First-principles data

Calculations on tetragonal AlZnBO₄ in I4̄, #82 (+1.6% biaxial strain in the (001) plane) with r2SCAN+D4 (remark: without LO-TO splitting) yield a highest zone-center phonon frequency of 936 cm⁻¹.
Calculations on orthorhombic ScSCl in Pmmn, #59 with DFT (LDA) yield a volume of 21.6 Å³ per atom.
Calculations on cubic TlPN₂ in Fd3̄m, #227 with DFT-r2SCAN yield a mean electron effective mass of 0.25 electron masses.
Calculations on tetragonal AuKS₂ in P4/mbm, #127 with SCAN yield a formation energy of -0.77 eV per atom.
Calculations on cubic AlCuIrTa in F4̄3m, #216 with WC (remark: doubtful: the gap is so narrow that the bands may be crossed or inverted) yield a calculated smallest direct gap of 1.026 eV.
Calculations on orthorhombic AlScSi in Cmcm, #63 with DFT-r2SCAN yield an electron-phonon coupling constant λ of 0.273 and an electrons' mean free path at 300 K of 12.73 nm.
Calculations on orthorhombic Al₄NP₂As in Pmm2, #25 (+0.5% uniaxial strain along [001]) with DFT-PBEsol yield an energy relative to the unstrained cell of 0.093 meV/atom and a uniaxial stress, positive in tension of 0.355 GPa.
With DFT-PBEsol, we obtain for hexagonal Cu₂AsTe in P6̄m2, #187 a resistivity times mean free path, ρλ (in the basal plane) of 9.162 10⁻¹⁶ Ω m² and a resistivity times mean free path, ρλ (along c) of 6.825 10⁻¹⁶ Ω m².
With HSEsol, we obtain for orthorhombic SnTiGe₂O₈ in Imm2, #44 (on the lattice of HfSnGe2O8) a calculated smallest direct gap of 2.999 eV.
Calculations on tetragonal Pd₂NiTi in P4/mmm, #123 (at 9 GPa) with PET-OMat-S (machine-learned potential) (remark: without LO-TO splitting) yield a highest zone-center phonon frequency of 247 cm⁻¹.
Calculations on monoclinic GaAuZr in C2/m, #12 with SevenNet-0 (machine-learned potential) (remark: without LO-TO splitting) yield a highest zone-center phonon frequency of 208 cm⁻¹.
With LDA (VWN), we obtain for cubic GaFeIrSc in F4̄3m, #216 a net magnetic moment of 0.21 μB per atom.
With PET-OMAD-S+D3(BJ) (machine-learned potential), we obtain for SnSi3Ge2N8 in Pm a longitudinal speed of sound in a polycrystal of 7.253 km/s, a transverse speed of sound in a polycrystal of 3.946 km/s and an elastic Debye temperature of 576.7 K.
With DFT-PBEsol, we obtain for rhombohedral Pb₄MgSe₂Te₃ in R3m, #160 (remark: doubtful) a mean electronic relative permittivity of 8.787 and a long-wavelength refractive index (mean over directions) of 2.964.
With DFT-PBEsol, we obtain for Nb5Cr in Cmmm (at 5 GPa) a volume of 16.1 Å³ per atom.
Calculations on monoclinic SnZrSSe₃ in Cm, #8 with HSE06+D3(BJ) yield a formation energy of -1.07 eV per atom.
Calculations on β-Sn in I41/amd (+1.6% biaxial strain in the (100) plane, other dimensions held) with DFT-HSE06 yield a lowest optical phonon at the zone centre (negative if imaginary) of 46.13 cm⁻¹.
With DFT-PBEsol, we obtain for rhombohedral Al₄Pt₃Co in R3, #146 (at 6 GPa) a calculated band gap of 0.00 eV.
Calculations on orthorhombic Al₃PtRhRu in Amm2, #38 with HSE12 yield a calculated band gap of 0.00 eV.
With GFN1-xTB (tight binding), we obtain for InGa2AlP4 in P-4m2 (+0.5% biaxial strain in the (001) plane) an energy relative to the unstrained cell of 0.346 meV/atom and a mean in-plane stress, positive in tension of 0.480 GPa.
Calculations on trigonal K₃BrI₂ in P3̄m1, #164 with SCAN (remark: doubtful: it includes the strain energy of another functional's geometry) yield a formation energy of -1.90 eV per atom.
Calculations on monoclinic GaAgSe₂O₈ in C2/m, #12 with DFT-PBEsol (remark: doubtful: two programs disagree under PBEsol) yield a calculated band gap of 0.91 eV.
With DFT-r2SCAN, we obtain for RuCuAl in Cmcm a volume of 13.1 Å³ per atom.
Calculations on tetragonal NiV in P4/mmm, #123 with DFT-HSE06 yield an elastic constant C13 of 152.9 GPa, an elastic constant C33 of 388.0 GPa, an elastic constant C44 of 135.9 GPa, a Poisson's ratio (Hill average) of 0.316, a longitudinal speed of sound in a polycrystal of 6.698 km/s and a transverse speed of sound in a polycrystal of 3.475 km/s.
With DFT-PBEsol, we obtain for monoclinic Zn₄Mg₂TeSSe₄ in C2/m, #12 a volume of 19.4 Å³ per atom.
With PET-OMAD-S (machine-learned potential), we obtain for zinc-blende SiGe in F4̄3m, #216 a shear modulus (Hill average) of 46.46 GPa, a Young's modulus (Hill average) of 116.0 GPa, an elastic constant C11 of 121.0 GPa, an elastic constant C12 of 54.41 GPa, an elastic constant C44 of 58.06 GPa and a Poisson's ratio (Hill average) of 0.248.
Calculations on monoclinic Zr₆MoTi₂N₃ in C2/m, #12 (-2% uniaxial strain along [010]) with r2SCAN+rVV10 yield a volume of 16.6 Å³ per atom.
As measured, BaSbO2Cl (Cmcm) has a = 5.849, b = 12.793, c = 5.514 Å (diffraction, on the paper's own axes). With DFT-r2SCAN, we obtain for BaSbO2Cl in Cmcm a density of 5.148 g/cm³, a mean distance to the nearest neighbour of 2.430 Å, a lattice constant a of 5.880 Å, a lattice constant b of 12.93 Å, a lattice constant c of 5.543 Å and a mean distance from Ba to its 4 nearest neighbours of 2.726 Å.
Calculations on tetragonal ZnRu₆Si in P4/mmm, #123 with DFT-r2SCAN yield a volume of 13.3 Å³ per atom.
Calculations on trigonal TiSTe in P3̄m1, #164 with r2SCAN+rVV10 (remark: without LO-TO splitting) yield a highest zone-center phonon frequency of 359 cm⁻¹.
With evGW0@r2SCAN, we obtain for Ba2LaRuO6 in R-3 (+0.75% biaxial strain in the (0001) plane) (remark: not the ground state) a calculated band gap of 2.11 eV.
With DFT (LDA), we obtain for In2SeS in Pmn21 (remark: doubtful: it relaxed to a cell whose proportions differ from the given one's by over 8%) a formation energy of -0.56 eV per atom.